Ni3Si in Pm-3m; rev-vdW-DF2; elastic stiffness coefficient c33: 320 GPa; elastic stiffness coefficient c44: 132 GPa; elastic stiffness coefficient c66: 132 GPa
Ba6SbB3S12 in P21/c, on the r2SCAN+rVV10 structure; PBE0; theoretical bandgap energy: 4.1 eV
cubic TiH2; HSEsol; volume: 7 Å³ per atom [experimental value: volume 7.25 Å³/atom (diffraction)]
tetragonal CsPb2Br5 in I4/mcm; vdW-DF2; B_0: 15 GPa [experimental value: bulk modulus 11.5 GPa (tetragonal layered, high-pressure diffraction)]
Fe2Ge3 in P-4c2; r2SCAN+D4; net magnetic moment μ: 0.0 μB/atom
pseudo-hollandite TlCr5Se8; PBE0; Cr spin moment: 3.02 μ_B
Ba6BiB3S12 in P21/c; optB88-vdW; theoretical bandgap energy: 2.5 eV
SrGa2S4 in Fddd, on the r2SCAN structure; DD-r2SCANH with spin-orbit coupling; theoretical smallest direct band-gap energy E_g,dir: 4.62 eV
smithsonite (ZnCO3); revPBE+D3, Reuss's bound, as under hydrostatic pressure; B_0: 118 GPa [experimental value: bulk modulus 124 GPa]
Nb3Se5Cl7 in P21/m, on the r2SCAN+rVV10 structure; G0W0@HSE06; theoretical smallest direct band-gap energy E_g,dir: 2.58 eV [experimental value: band gap 1.49 eV (monoclinic, 300 K)]
perovskite NaOsO3; optB88-vdW; volume: 11 Å³ per atom
honeycomb Li2IrO3; RPBE; volume: 10 Å³ per atom
K2ReH9 in P-62m; r2SCAN+D3; volume: 12 Å³ per atom [experimental value: volume 12.30 Å³/atom (diffraction)]
NbI5 in P-1, on the r2SCAN+rVV10 structure; G0W0@HSE06; theoretical smallest direct band-gap energy E_g,dir: 1.77 eV
rutile FeF2 in P42/mnm; revTPSS; B_0: 101 GPa [experimental value: bulk modulus 100 GPa (rutile, single crystal, 298 K, isothermal, high-pressure X-ray diffraction)]
terbium iron garnet (Tb3Fe5O12); rVV10; shear modulus (isotropic average): 66.7 GPa; aggregate Young's modulus: 175 GPa; orientation-averaged Poisson's ratio: 0.309; elastic stiffness coefficient c11: 243 GPa; elastic stiffness coefficient c12: 107 GPa; elastic stiffness coefficient c13: 107 GPa